First-principles data

Sn$_{6}$Mn$_{6}$Lu in #191, same cell size and shape as LuRe$_{6}$Sn$_{6}$; r²SCAN; density of states within about 0.4 eV of the Fermi level 0.661 states/eV per atom; spin polarisation near the Fermi level -42.21 %; largest spin moment on one atom 3.465 μB; vs experiment: unstrained Sn6Mn6Lu (P6/mmm): ordered moment = 2.14 μB (for Mn, 2 K, neutron diffraction)
HfTa$_{2}$Si$_{6}$ in #21; PET-OMat-S (machine-learned potential); volume 15.2 Å³ per atom
Ge5SiN8 in R-3m; MACE-MPA-0+D3(BJ) (machine-learned potential); shear modulus (Hill average) 171.5 GPa; Young's modulus (Hill average) 407.7 GPa; elastic constant C11 472.9 GPa; elastic constant C12 99.56 GPa; elastic constant C13 76.17 GPa; elastic constant C33 516.5 GPa
HfCo2PdSi4 in Pm, -1.5% biaxial strain in the (010) plane; r²SCAN; density of states within about 0.2 eV of the Fermi level 0.417 states/eV per atom; energy relative to the unstrained cell 4.865 meV/atom; mean in-plane stress, positive in tension -3.510 GPa
V2Co3Cu3 in C2/m, -3% uniaxial strain along [001]; RPBE; density of states within about 0.2 eV of the Fermi level 0.634 states/eV per atom
ordered Sn$_{0.25}$Si$_{0.25}$Ge$_{0.5}$ in #122, -3% equibiaxial strain in (001), other strain components zero; GGA-PBE; energy relative to the unstrained cell 21.38 meV/atom; mean in-plane stress, positive in tension -4.760 GPa
tetragonal BaTiO3 in P4mm, -0.5% uniaxial strain along [100]; GLLB-SC; electron effective mass 0.82 electron masses; vs experiment: unstrained BaTiO3 (P4mm): electron mass = 6.5 m_e
Sc4Al3N7 in C2/m; HSE; calculated band gap 1.40 eV
palladium, -3% equibiaxial strain in (001), other strain components zero; AM05; density of states within about 0.2 eV of the Fermi level 2.031 states/eV per atom; mean Fermi velocity 3.096 10⁵ m/s
Al$_{2}$GaP$_{3}$ in #156; r²SCAN; bulk modulus 90 GPa
MgVB3O7 in Cmme; PBE+U; formation energy -2.73 eV per atom
Ruddlesden-Popper strontium orthotitanate; GGA-PBE; calculated band gap 1.96 eV; vs experiment: band gap = 3.5 eV (powder, UV-Vis against BaSO4)
ordered Sr$_{0.5}$Ca$_{0.5}$TaO$_{3}$ in #121; MACE-MPA-0 (machine-learned potential) (remark: without LO-TO splitting); highest zone-center phonon 676 cm⁻¹
MgSnO2 in P3m1; GGA-PBEsol; density 4.833 g/cm³; mean distance to the nearest neighbour 2.067 Å; lattice constant a 3.326 Å; lattice constant c 25.10 Å; mean distance from the Sn site to its 4 nearest neighbours 2.346 Å
InScO$_{3}$ in #155; GGA-PBEsol; formation energy -2.62 eV per atom
PtNa$_{2}$ in #194, +1.5% equibiaxial strain in (10-10), other strain components zero; MACE-MPA-0 (machine-learned potential); energy relative to the unstrained cell 1.338 meV/atom; mean in-plane stress, positive in tension 0.629 GPa
CdPbS$_{2}$ in #140, same cell size and shape as PbHgS$_{2}$; GGA-PBE; calculated smallest direct gap 0.321 eV
goethite (HFeO$_{2}$) in #62, +1.5% (001) biaxial strain; GGA-PBE (remark: not the ground state); longest distance from O to its first shell of neighbours 1.997 Å; strain normal to the (001) plane -0.428 %
ZrTi2N3 in P2/m, -2.4% uniaxial strain along [010]; GGA-PBEsol; calculated band gap 0.00 eV
MoTa3O8 in Cm, at 6 GPa; GGA-PBEsol; density of states within about 0.4 eV of the Fermi level 0.223 states/eV per atom
iridium ditelluride in #164, +1.5% (11-20) biaxial strain; PBE+D3(BJ); density of states within about 0.2 eV of the Fermi level 0.572 states/eV per atom; mean Fermi velocity 5.812 10⁵ m/s; energy relative to the unstrained cell 3.104 meV/atom; mean in-plane stress, positive in tension 1.361 GPa
CsCu2Cl3 in Cmcm; SevenNet-0 (machine-learned potential); formation energy -1.04 eV per atom
SnTiBa$_{2}$O$_{6}$ in #225, +2.4% equibiaxial strain in (001), other strain components zero; GGA-PBEsol; calculated smallest direct gap 2.597 eV
RuTiBa$_{2}$O$_{6}$ in #225, +1.5% [110]/[001] shear strain; MACE-MPA-0 (machine-learned potential); energy relative to the unstrained cell 0.855 meV/atom; shear stress 1.381 GPa
rock-salt lanthanum monotelluride, +0.75% (110) biaxial strain; r²SCAN; density of states within about 0.2 eV of the Fermi level 0.690 states/eV per atom; mean Fermi velocity 6.519 10⁵ m/s; energy relative to the unstrained cell 1.098 meV/atom; mean in-plane stress, positive in tension 0.720 GPa
ordered Cd$_{0.5}$Hg$_{0.5}$Cl$_{2}$ in #12; PBE+D3(BJ); volume 25.5 Å³ per atom
MoTa$_{5}$C$_{6}$ in #12, +1.8% [010]/[001] shear strain; SevenNet-0 (machine-learned potential); energy relative to the unstrained cell 1.254 meV/atom; shear stress 2.020 GPa
Al$_{2}$CuTi$_{3}$ in #10; GGA-PBEsol; lattice constant a 4.830 Å; lattice constant b 5.470 Å; lattice constant c 6.841 Å; density 4.798 g/cm³; mean distance to the nearest neighbour 2.718 Å; β of the conventional cell 90.46 °
WMo3 in P2/m; GGA-PBE; density of states within about 0.2 eV of the Fermi level 0.568 states/eV per atom; mean Fermi velocity 7.173 10⁵ m/s
Ti3PtAl4 in Pm, on the lattice of Ti3PtSi4; DFT-LDA; calculated band gap 0.00 eV
CrSe2 in P63/mmc, +2% biaxial strain in the (0001) plane; GW (G0W0 from PBE); calculated band gap 0.66 eV; vs experiment: CrSe2 (1H (trigonal prismatic) monolayer, P63/mmc): band gap = 0.75 eV (monolayer, film, nanostructure, scanning tunneling spectroscopy)
AgK$_{5}$Te$_{3}$ in #189; HSE; calculated smallest direct gap 1.951 eV